Calculated properties

[PET-OMat-S (machine-learned potential)] PbHgS2 (P3m1): cell volume per atom = 31.4 Å^3/atom
[PBE] ordered Zr0.5Ti0.5Si (P21/m), +0.5% biaxial strain in the (010) plane: cell volume per atom = 16.5 Å^3/atom
[LDA] B8 AlAs: cell volume per atom = 17.7 Å^3/atom; vs experiment: AlAs (F-43m): volume 22.67 Å³/atom (diffraction)
[PET-OMat-S (machine-learned potential)] Sc2InB2N5 (R-3m): cell volume per atom = 9.4 Å^3/atom
[r²SCAN] Pb2HfSnO6 (P4mm): cell volume per atom = 13.9 Å^3/atom
[PBE+D3] 4H-SnS2, +0.8% biaxial strain in the (0001) plane: cell volume per atom = 23.5 Å^3/atom
[PBEsol] Mn2AuZn (P4/mmm), -1% uniaxial strain along [110]: cell volume per atom = 14.2 Å^3/atom
[MACE-MPA-0 (machine-learned potential)] IrCo2 (P-3m1), -1.2% uniaxial strain along [0001] (remark: not the ground state): cell volume per atom = 12.4 Å^3/atom
[optB88-vdW] TiCl4 (C2/c): cell volume per atom = 24.4 Å^3/atom; vs experiment: TiCl4 (P21/c): volume 29.62 Å³/atom (150 K, diffraction)
[Stillinger-Weber (force field)] ordered CdS0.25Te0.75 (P-4m2): cell volume per atom = 31.5 Å^3/atom
[PET-MAD-S 1.6 (machine-learned potential)] Zr6CN3 (R3), +1.5% uniaxial strain along [0001]: cell volume per atom = 14.8 Å^3/atom
[r²SCAN+D3(BJ)] SnWO5 (I4mm): cell volume per atom = 18.4 Å^3/atom
[revPBE] ordered BaHf0.5Zr0.5O3 (P4/mmm), at 1.5 GPa: cell volume per atom = 15.1 Å^3/atom
[PBEsol] Ti2TaVGe2Si6 (C2): cell volume per atom = 14.0 Å^3/atom
[PBE] ordered Mg0.25Zn0.75O (P-43m), +1.5% uniaxial strain along [001]: cell volume per atom = 12.4 Å^3/atom
[PET-MAD-S 1.6+D3(BJ) (machine-learned potential)] MgTe (Fm-3m), started as P3121: cell volume per atom = 25.7 Å^3/atom; vs experiment: MgTe (P63mc): volume 33.00 Å³/atom (diffraction)